Computed values

Task: estimate the HSE06+D3 result for B2S2O9 (C2, monoclinic) ((001)-plane biaxial strain: +1.5%).
Answer: computed energy gap 9.17 eV

Task: estimate the rVV10 result for carbon diselenide (P-3m1, trigonal).
Answer: N(E) within ~0.2 eV of EF 0.687 states/eV per atom, average vF 5.275 10⁵ m/s and E − E(Cmce) 726.4 meV/atom

Q: What does HSE03 give for bcc copper?
A: The N(E) within ~0.2 eV of EF is 0.257 states/eV per atom, the average vF is 13.39 10⁵ m/s and the structural energy difference ΔE relative to the fcc phase is 45.65 meV/atom.

Q: What does PBEsol+DMFT give for Fe3As2O8 (P-1) (+2% biaxial strain in the (001) plane)?
A: The largest screened d-shell local moment in the paramagnetic phase is 3.875 μ_B and the maximum short-time (τ = 0) d-shell moment is 3.893 μ_B.

Task: estimate the DFT-PBEsol result for the Co-In compound Co3In2 (P4/mmm, tetragonal) (remark: doubtful).
Answer: N(E) within ~0.2 eV of EF 0.890 states/eV per atom and near-EF spin polarization -36.08 %

Task: estimate the r2SCAN+D3(BJ) result for C4H4GaI3N2 (P-1, triclinic) (remark: doubtful).
Answer: hole conductivity effective mass (directional harmonic mean) 2.147 m_0

Task: estimate the DFT-PBEsol result for TiSiSe (P4/nmm, tetragonal).
Answer: average volume per atom 15.7 Å^3/atom

Task: estimate the DD-RSH-CAM result for alpha-cristobalite germanium oxide (P41212, tetragonal).
Answer: computed Eg (direct) 8.270 eV
When GeO2 (rutile, P42/mnm) is measured, the band gap is 4.68 eV.

Task: estimate the DFT (r2SCAN) result for the Ta-Fe-Pd compound Ta3FePd (Cmme, orthorhombic).
Answer: ρ_calc 14.48 g/cm³, mean nearest-neighbor separation 2.662 angstrom, lattice parameter along the a axis 4.573 angstrom, cell length b 15.45 angstrom, c 9.155 angstrom and mean Pd-site bond distance (CN = 9) 2.752 angstrom

Task: estimate the optB88-vdW result for the Sr-Mg-Hg compound SrMg2Hg6 (Immm, orthorhombic) ((001) biaxial strain, ε∥ = +3.6%, ε⊥ = 0).
Answer: N(E) within ~0.2 eV of EF 0.338 states/eV per atom

Q: What does rigid-ion Morse (force field) give for magnesium tin oxide (Mg6SnO8) (Fm-3m, cubic) ((001) biaxial strain, ε∥ = +1.5%, ε⊥ = 0)?
A: The total energy per atom referenced to zero strain is 4.290 meV/atom and the average in-plane normal stress (+ tensile, − compressive) is 4.120 GPa.

Task: estimate the DFT-PBEsol result for AgBSe2 (C2/c, monoclinic).
Answer: effective mass of electrons 0.38 m_0

Task: estimate the DFT-PBEsol result for α-dimagnesium tricarbide ((001)-plane biaxial strain: +1%).
Answer: average volume per atom 12.6 Å^3/atom

Q: What does PET-OMat-S (machine-learned potential) give for rhodium iron selenide (Rh2FeSe6) (C2/m, monoclinic) (remark: without LO-TO splitting)?
A: The highest Γ-point phonon frequency is 271 cm^-1.

Task: estimate the DFT-PBEsol result for cesium rubidium tin oxide (CsRbSn2O3) (R-3m, rhombohedral) ([1-100], [0001] shear strain component = +3.6%).
Answer: computed Eg (direct) 0.943 eV

Q: What does hybrid DFT (HSE06) give for Ir4BSi (C2/m, monoclinic)?
A: The computed energy gap is 0.00 eV.

Q: What does vdW-DF-C09 give for ZrLuSbO6 (P312, trigonal)?
A: The effective mass of electrons is 0.42 m_0.

Task: estimate the r2SCAN0+SOC result for BAlAs2 (P3m1, trigonal).
Answer: computed energy gap 1.43 eV

Task: estimate the r2SCAN+D3(BJ) result for Y6Rh2Al5GaGe4 (Amm2).
Answer: average volume per atom 19.3 Å^3/atom

Task: estimate the DFT (r2SCAN) result for scandium platinum arsenide (ScPt5As) (P4/mmm, tetragonal).
Answer: ΔEf -0.82 eV atom⁻¹

Q: What does M06-SX give for Rb2AgBr7 (I4/mmm)?
A: The computed Eg (direct) is 1.603 eV and the hole conductivity effective mass (directional harmonic mean) is 0.576 m_0.

Q: What does DFT (r2SCAN) give for scandium indium sulfide (ScIn3S6) (R-3, rhombohedral)?
A: The average volume per atom is 22.0 Å^3/atom.

Task: estimate the GFN1-xTB (tight binding) result for laitakarite (Bi4Se3).
Answer: average volume per atom 27.5 Å^3/atom
Experimentally, Bi4Se3 (R-3m) has a volume of 30.08 Å³/atom (diffraction).

Q: What does DFT (LDA) give for B11 TiAu (P4/nmm) (-2% biaxial strain in the (001) plane)?
A: The average volume per atom is 15.9 Å^3/atom.
Experiment gives unstrained TiAu (Pm-3m) a volume of 17.23 Å³/atom (diffraction).

Q: What does DFT (r2SCAN) give for iron magnesium germanide (FeMg6Ge2) (P-62m, hexagonal) ((11-20) biaxial strain, ε∥ = -4.5%, ε⊥ = 0) (remark: doubtful: the cells may be in different spin or electronic states, so their differences needn't come from the stated change)?
A: The total energy per atom referenced to zero strain is 36.91 meV/atom.

Task: estimate the DFT (r2SCAN) result for the La-Au-Pb compound LaAuPb (P63mc, hexagonal) ([1-100], [0001] shear strain component = +2.25%) (remark: without LO-TO splitting).
Answer: highest Γ-point phonon frequency 138 cm^-1

Q: What does HSEsol give for LiF2H (R-3m, rhombohedral)?
A: The computed Eg (direct) is 10.46 eV.

Task: estimate the AM05 result for lutetium zinc silicide (Lu2ZnSi2) (Immm, orthorhombic).
Answer: N(E) within ~0.2 eV of EF 0.583 states/eV per atom

Q: What does MVS give for antimony(III) sulfide (R-3c, rhombohedral)?
A: The computed Eg (direct) is 1.496 eV.
When Sb2S3 (Pnma) is measured, the smallest direct gap is 1.72 eV (single crystal, optical absorption).

Q: What does DFT (r2SCAN) give for the Co-Pt-Fe compound Co2PtFe4 (I4mm, tetragonal)?
A: The N(E) within ~0.2 eV of EF is 0.557 states/eV per atom, the near-EF spin polarization is -54.47 % and the largest atomic spin magnetic moment is 3.189 μ_B.

Q: What does DFT (r2SCAN) give for IrSbTe (P213, cubic) ((111)-plane biaxial strain: -1%)?
A: The effective mass of electrons is 0.85 m_0.

Q: What does BLYP give for barium rhodium sulfide (BaRh2S6) (P-31m, trigonal) (remark: doubtful: it includes the strain energy of another functional's geometry)?
A: The ΔEf is -0.50 eV atom⁻¹.